Computed values

Task: estimate the PBEsol result for BaNaNiF6 (C2).
Answer: magnetic moment per atom 0.11 μ_B/atom

Task: estimate the PBEsol result for K2VCl3F (Immm) (spins alternating (001) planes).
Answer: magnetic moment per atom 0.00 μ_B/atom

Task: estimate the vdW-DF-cx result for Co7Pd (P-6m2).
Answer: magnetic moment per atom 1.46 μ_B/atom

Q: What does HSE06 give for strontium ferromolybdate (P4/mmm) (P4/mmm site ordering, fraction of unlike pairs = 67%) (remark: doubtful)?
A: The magnetic moment per atom is 0.40 μ_B/atom.
In experiments on Sr2FeMoO6 (B-site ordered tetragonal double perovskite, I4/m), the saturation moment per atom is 0.38 μB (ceramic, 5 K, SQUID magnetometry).

Q: What does PBEsol give for NiAg2Cu4 (R3m) (at a pressure of 5 GPa)?
A: The magnetic moment per atom is 0.00 μ_B/atom.

Task: estimate the r2SCAN+D3(BJ) result for CuS2C2O6F6 (P-1).
Answer: magnetic moment per atom 0.06 μ_B/atom

Task: estimate the r2SCAN result for SmSF (P4/nmm) (at a pressure of 16 GPa).
Answer: magnetic moment per atom 1.67 μ_B/atom

Task: estimate the PBEsol result for CrZrN2 (C2/m) (120° spin-spiral state).
Answer: magnetic moment per atom 0.00 μ_B/atom

Task: estimate the r2SCAN result for MnRhNi6 (Fmmm).
Answer: magnetic moment per atom 1.10 μ_B/atom

Q: What does r2SCAN+D3(BJ) give for SnV2S5Te (P3m1) (biaxially strained by +0.5% in the (0001) plane)?
A: The magnetic moment per atom is 0.22 μ_B/atom.

Task: estimate the HSE06 result for Mn3FeZn2Al2 (Fmmm).
Answer: magnetic moment per atom 1.84 μ_B/atom

Task: estimate the PBEsol+SOC result for V2Cu3Ni3 (Pmmm).
Answer: magnetic moment per atom 0.62 μ_B/atom